[rev-vdW-DF2] ZnGeS2 (P3m1): bulk modulus = 57 GPa
[GGA-PBEsol] Li2BiIO6 (Fm-3m): lowest optical phonon at the zone centre (negative if imaginary) = -216.2 cm⁻¹, mean electronic relative permittivity = 5.391, long-wavelength refractive index (mean over directions) = 2.322, birefringence (extraordinary less ordinary index) = 0.000
[PET-OMat-S (machine-learned potential)] Hf2Cu2Si2AsP (P4mm): volume = 15.6 Å³ per atom
[vdW-DF2] 2H-tantalum ditelluride: volume = 31.5 Å³ per atom; vs observed: TaTe2 (C2/m): volume 26.32 Å³/atom (diffraction)
[PET-OMat-S (machine-learned potential)] Ta5Ru (C2/m), -3% uniaxial strain along [010]: lowest optical phonon at the zone centre (negative if imaginary) = 112.0 cm⁻¹
[r²SCAN+SOC] BaLa2Ga3 (P4/mmm), using the CaLa2Ga3 cell parameters: calculated band gap = 0.00 eV
[r²SCAN+D4] Cd2Mg2S3Se (R3m): volume = 24.6 Å³ per atom
[BEEF-vdW] Mg2IrCu3 (R-3m): density of states within about 0.4 eV of the Fermi level = 0.427 states/eV per atom
[rev-vdW-DF2] CuPbAsO4 (P-1): calculated smallest direct gap = 2.108 eV
[HSE06+D3(BJ)] TaNb3Se2 (P4mm), biaxially strained by -1.5% in the (001) plane: calculated band gap = 0.00 eV
[optB88-vdW] cuprous oxide (Pn-3m), +0.75% [111] uniaxial strain: volume = 13.2 Å³ per atom; vs observed: unstrained Cu2O (Pn-3m): volume 12.97 Å³/atom (diffraction)
[optB88-vdW] Y4NS3 (I4/mmm): density of states within about 0.2 eV of the Fermi level = 0.367 states/eV per atom
[Stillinger-Weber (force field)] Cd3HgSe2STe (Cm) (remark: without LO-TO splitting): highest zone-center phonon = 347 cm⁻¹
[r²SCAN+D3(BJ)] ReTiMoS6 (P3m1): magnetic moment = 0.07 μB per atom
[GGA-PBEsol] CdZnGe2Sb4 (I-4), using the CdZnSn2Sb4 cell parameters (remark: without LO-TO splitting): highest zone-center phonon = 191 cm⁻¹
[GGA-PBEsol] Sn3Ge3Si4 (R3m): formation energy = 0.10 eV per atom